When the (100) surface of Ga2O3 (C2/m) is measured, the electron affinity is 4 eV (single crystal, (100) face, photoemission spectroscopy). With DFT-LDA, we obtain for a (100)-oriented beta-Ga₂O₃ surface [C2/m, No. 12] (18.2-Å-thick slab) an electron affinity of 5.51 eV. Calculations on a neutral Se-on-S antisite (next to 2 Bi and 4 Sc) in a sheet of ScBiSSeTe (20-atom cell) with DFT-LDA (remark: doubtful) yield an electron affinity of 5.16 eV. Calculations on a (112̄0)-oriented AuGaSTe surface [R3m, No. 160] (8.5-Å-thick slab) with WC yield an electron affinity of 4.22 eV. Calculations on a (112̄0)-oriented Al₂AsSb surface [P3m1, No. 156] (6.3-Å-thick slab) with PBE+D3 yield an electron affinity of 4.59 eV. Calculations on a sheet of WMoSe4 [Cc] (1 layer) with DFT-LDA yield an electron affinity of 3.85 eV. With DFT-LDA, we obtain for a two-dimensional (2D) nanosheet of MoTe₄W [Pmmn, No. 59] (1 layer thick) an electron affinity of 3.97 eV. Calculations on the (001) surface of rock-salt TlBr [Fm-3m] (16.9 Å film) with optB88-vdW yield an electron affinity of 3.17 eV. Calculations on a two-dimensional (2D) nanosheet of AsBrCd₂ [R3m, No. 160] (1 layer thick) with hybrid DFT (HSE06) (remark: doubtful) yield an electron affinity of 4.23 eV. Calculations on a two-dimensional (2D) nanosheet of AsMn₂PS₆ with hybrid DFT (HSE06) (remark: doubtful) yield an electron affinity of 4.37 eV. With DFT (PBEsol), we obtain for a two-dimensional (2D) nanosheet of Hf₂S₈SnTi an electron affinity of 5.69 eV. Experimentally, CuInSe2 (I-42d) has an electron affinity of 4.58 eV. With PBE+D3(BJ), we obtain for the (110) surface of chalcopyrite CuInSe2 [I-42d] (6.1 Å film) an electron affinity of 4.45 eV. With DFT (PBEsol), we obtain for a (010)-oriented CdS₄TeZn₄ surface [R3m, No. 160] (4.0-Å-thick slab) an electron affinity of 3.20 eV.